Computed values

Task: estimate the PBE result for PbSeO₃ [P2₁/m, #11].
Answer: atomic volume 16.9 Å³ per atom
As measured, it has a volume of 16.00 Å³/atom (diffraction).

Q: What does r2SCAN give for BaAc2P2 [I4/mmm]?
A: The atomic volume is 37.9 Å³ per atom.